r2SCAN+U gives Ni₄Bi₄O₁₁ (Pnma) a theoretical band gap of 1.52 eV.

r2SCAN with the coupling to phonons gives Tc₂Sc (I4/mmm) a linear specific heat coefficient at the r2SCAN level of 4.20 mJ/(mol K²).

r2SCAN+U predicts that VCaO₃ (P1̄) has a min ω_opt(Γ) of 183 cm^-1.

r2SCAN meta-GGA predicts that MnCrSi₄ (P6₂22) has a volume per atom of 11.6 Å^3/atom.

r2SCAN meta-GGA gives the Li₂SiN₄S(101) surface (I4̄) (remark: may be polar) a surface energy σ of 1.98 J/m².

Boltzmann equation in r2SCAN+U predicts that delafossite copper(I) ferrite (R3̄m) (temperature: 300) has a mean relative phonon linewidth at room temperature (r2SCAN+U) of 2.0 % and a κ_C/(κ_P + κ_C) at room temperature (r2SCAN+U phonon BTE) of 0.70 %.

r2SCAN meta-GGA predicts that Fe5Co3 (Im-3m) has a mass per unit volume of 8.30 g/cm³, an E_compound − E_competing phases of -1 meV/atom, an E_coh per atom of 4.87 eV/atom and a N(E_F) of 0.24 per eV per atom.

r2SCAN meta-GGA gives Ca4ZrN3 (P21/m) a volume per atom of 19.3 Å^3/atom.

HSE06 hybrid DFT predicts that CuPN₂ (I4̄2d) (temperature: 300) has a BTE-predicted c-direction phonon thermal conductivity κ_ph at room temperature in HSE06 of 21.44 W/m·K.

r2SCAN+rVV10 predicts that Pb₄CaSe₅ (R3̄m) has a magnetic moment of 0.00 μ_B/atom.

r2SCAN meta-GGA predicts that ScKO₂ (R3̄m) has a mass per unit volume of 3.54 g/cm³ and an E_coh per atom of 5.66 eV/atom. In the lab, ScKO2 (R-3m) shows a density of 3.46 g/cm³ (α-NaFeO2 type, powder).

HSE06 hybrid DFT predicts that ScSbSe₃ (R3m) has a theoretical band gap of 1.24 eV.

Boltzmann equation in r2SCAN predicts that CsAsO₃ (P4̄2₁c) (temperature: 300) has a κ_l,avg at room temperature (r²SCAN) of 0.48 W/m·K, a lattice contribution to the thermal conductivity along the least conducting axis at room temperature, calculated by solving the BTE with the r²SCAN functional of 0.42 W/m·K, a κ_L anisotropy (max/min) at room temperature from the r²SCAN phonon BTE of 1.21, an average relative linewidth ⟨Γ/ω⟩ at room temperature from the r2SCAN phonon Boltzmann equation of 7.40 % and a proportion of κ_L due to wave-like phonon tunnelling at room temperature (Boltzmann equation, r2SCAN) of 47.00 %.

GGA-PBEsol predicts that the Ni₁₂B₃P(301) surface (Pm) (NSP calculation) has a surface energy σ of 2.57 J/m².

r2SCAN meta-GGA predicts that cubic SrMoO3 (Pm-3m) has a mass per unit volume of 6.07 g/cm³, an E_compound − E_competing phases of -9 meV/atom, an E_coh per atom of 5.81 eV/atom and a N(E_F) of 0.28 per eV per atom. As measured, it has a density of 6.12 g/cm³ (perovskite, from unit-cell volume).

r2SCAN+rVV10 predicts that Pb2Se11 (P21) has a magnetic moment of 0.00 μ_B/atom.

optB86b-vdW predicts that Bi₂RuSb₂I₂ (Cm) has a mass per unit volume of 7.29 g/cm³ and an E_compound − E_competing phases of 82 meV/atom.

r2SCAN, from the Fermi surface gives Cu3Zn2Ga (Pmma) a mean plasma energy ħω_p of 8.14 eV.

perturbation theory (r2SCAN) predicts that Cu2TiSe3 (Pmmn) (temperature: 600, bands: hse06, carriers: holes, doping: 19) has an optical dielectric constant (AMSET input) of 8.7.

HSE06 hybrid DFT predicts that Th4TiGe4MoN14 (P1) has a theoretical band gap of 3.55 eV.

r2SCAN meta-GGA gives Ir₃CsTe₈ (C2/m) an E_f of -0.41 eV/atom.

r2SCAN meta-GGA predicts that Au₄Pd₃HgPo₄Te₆ (C2/m) has an E_f of -0.10 eV/atom.

r2SCAN meta-GGA predicts that Cu3TeSe2 (Imm2) has a mass per unit volume of 6.10 g/cm³, an E_compound − E_competing phases of 22 meV/atom, an E_coh per atom of 3.31 eV/atom and a N(E_F) of 0.79 per eV per atom.

r2SCAN meta-GGA gives Ta₈Bi₂O₇ (I4/mmm) a mass per unit volume of 11.93 g/cm³, an E_coh per atom of 6.89 eV/atom and a N(E_F) of 0.303 per eV per atom.

vdW-DF-cx gives Y₂GeTe₇ (Cmm2) a mass per unit volume of 6.52 g/cm³, an E_compound − E_competing phases of 42 meV/atom and a N(E_F) of 0.28 per eV per atom.

strained cells' levels (r2SCAN, without spin-orbit coupling) gives Al₂Ag₂Te₃S (C2) a DP constant for holes of 1.4 eV.

r2SCAN+DMFT at 600 K with no U on the anions predicts that MoAcO₃ (Pnma) (double counting: following, bands: r2scan, kelvin: 600, wavelength: 633) has a DMFT reflectance at 633 nm of 19 %, an α(633 nm) from DMFT of 17.2 per μm, a DMFT absorption onset (α = 5 μm⁻¹) in the insulating state of 1.1 eV and a DMFT solar absorptance of a 200 nm film of 75 %.

Meep, on r2SCAN gives Bi₆CaS₄ (P3̄m1) (gap: HSE06) a mask-induced best-focus difference between two pitches of 14.2 nm and a dense-line contrast of the mask of 94.0 %.

r2SCAN+rVV10 predicts that Ba2SnSbO6 (R3m) has a volume per atom of 14.6 Å^3/atom.

r2SCAN meta-GGA predicts that CdZn2TeIBr3 (Imm2) has a shear modulus μ of 7 GPa and an E-modulus of 18 GPa.

r2SCAN meta-GGA predicts that tetragonal cadmium diphosphide has a volume per atom of 23.4 Å^3/atom. As measured, CdP2 (P43212) has a volume of 23.04 Å³/atom (diffraction).

Boltzmann equation in r2SCAN predicts that Al3BO6 (Pnma) (temperature: 300, grain: 20) has a BTE-calculated mean phonon thermal conductivity κ_ph at room temperature using the r²SCAN functional of 15.08 W/m·K, a lattice contribution to the thermal conductivity along the least conducting axis at room temperature, calculated by solving the BTE with the r²SCAN functional of 12.78 W/m·K, a κ_L anisotropy (max/min) at room temperature from the r²SCAN phonon BTE of 1.42, an average relative linewidth ⟨Γ/ω⟩ at room temperature from the r2SCAN phonon Boltzmann equation of 0.90 %, a proportion of κ_L due to wave-like phonon tunnelling at room temperature (Boltzmann equation, r2SCAN) of 5.82 % and an isotropically averaged lattice contribution to the thermal conductivity for a crystallite size of 20 nm at room temperature (DFT, r2SCAN) of 6.1 W/m·K.